At the DFT-HSE06 level, BiScCd2O6 in R3 shows a computed minimum vertical band gap of 2.756 eV.
According to DFT-r2SCAN, MoV2O8 in Cmm2 (under biaxial strain of -2% in the (001) plane) has a lowest zone-center optical phonon frequency (negative if imaginary) of -117.1 1/cm, a mean high-frequency relative permittivity of 5.195 and a long-wavelength refractive index n∞ averaged over polarisation directions of 2.279.
According to MACE-MPA-0 (machine-learned potential), Bi3Cd2Ba4As in Cm has an aggregate shear-wave velocity VS of 1.369 km/s and an elastic Debye temperature θD of 133.8 K.
According to HSE12, FeMn2Ge in F-43m (remark: doubtful) has a lowest zone-center optical phonon frequency (negative if imaginary) of 132.6 1/cm.
According to DFT-r2SCAN, Ag2SrBaP2 in P-3m1 has an a-axis length of 4.452 Å, a lattice parameter c of 8.633 Å, a mass per unit volume of 5.633 g/cc and a mean nearest-neighbour (NN) spacing of 2.829 Å.
At the DFT-PBEsol level, Al2VHf in I4/mmm shows a C13 of 98.19 GPa, a C33 of 182.4 GPa, a C44 of 106.8 GPa, an unscreened plasma energy averaged over polarisation directions of 4.472 eV, a Drude plasma frequency for light polarized in the basal plane of 4.410 eV and a ħω_p,c of 4.593 eV.
According to DFT-HSE06, Sn2Ge2SeTe3 in R3m has a computed energy band gap of 0.6 eV.
According to DFT (LDA), GeSc2Te4 in R-3m (under biaxial strain of +1.5% in the (0001) plane) has a strain energy of 3.229 meV per atom and a mean in-plane stress (negative in compression) of 1.273 GPa.
At the SevenNet-0 (machine-learned potential) level, V2O5 in P-1 (at 12 GPa) shows a volume per atom of 11 Å³/atom. Experimentally, V2O5 (Pmmn) at ambient pressure has a volume of 12.65 Å³/atom (diffraction).
According to BLYP, Nb2CuAl in I4/mmm has a DOS within ~0.2 eV of EF of 0.655 states/eV per atom and a mean Fermi speed of 4.136 10⁵ m/s.
According to BEEF-vdW, Hf2SeS in Imma (remark: without LO-TO splitting) has an ω_max(Γ) of 298 1/cm.
At the HISS level, TmBi2O4Br in P4/mmm (+1.5% biaxial strain in the (001) plane) shows a maximum site-projected spin moment of 1.978 μ_B.
According to DFT-r2SCAN, Sn2RuMgO6 in C2/m (remark: doubtful: it relaxed to a cell whose proportions differ from the given one's by over 8%) has a lowest zone-center optical phonon frequency (negative if imaginary) of -107.2 1/cm.
At the DFT-PBEsol level, Cu3VS3Se in R3m shows a mh* (harmonic average over directions) of 0.630 m_0, an isotropic shear modulus μ (Hill approximation) of 27.49 GPa, a polycrystalline Young's modulus (Hill) of 69.14 GPa, a C11 of 81.15 GPa and a C12 of 27.05 GPa.
At the PET-MAD-S 1.6 (machine-learned potential) level, FrK2I2Br in Cm shows an incompressibility of 10 GPa.
According to DFT-HSE06, AuCoO2 in P63/mmc (remark: without LO-TO splitting) has an ω_max(Γ) of 711 1/cm.
According to rVV10, BiAsS in C2/m (at 1 GPa) has a lowest zone-center optical phonon frequency (negative if imaginary) of -39.91 1/cm.
At the AM05 level, ordered PtGa0.25Al0.75 in P4/mmm (remark: doubtful: it includes the strain energy of another functional's geometry) shows an enthalpy of formation of -0.8 eV atom⁻¹.
According to DFT-HSE06, Cd3Zn3Se2Te4 in P3m1 has a computed minimum vertical band gap of 0.854 eV.
According to DFT-r2SCAN, BeMgSe2 in I-42d has a static dielectric constant ε0 of 8.
According to DFT (LDA), boron phosphide in P-6m2 (-3% uniaxial deformation along [1-100]) has a strain energy of 17.24 meV per atom and a uniaxial normal stress (compression negative) of -11.94 GPa.
According to HSE06+BSE, germane in I-43m has a lowest direct exciton binding energy of 1.550 eV, a photon energy of the first optically allowed exciton resonance of 6.047 eV and a BSE refractive index at 589 nm of 1.716.
At the WC level, ordered Ge2.5Sn1.5C3 in Cm (remark: doubtful: it includes the strain energy of another functional's geometry) shows an enthalpy of formation of 0.7 eV atom⁻¹.
According to vdW-DF3-opt1, Zn3Hg2MgTe6 in P3m1 has an enthalpy of formation of -0.3 eV atom⁻¹.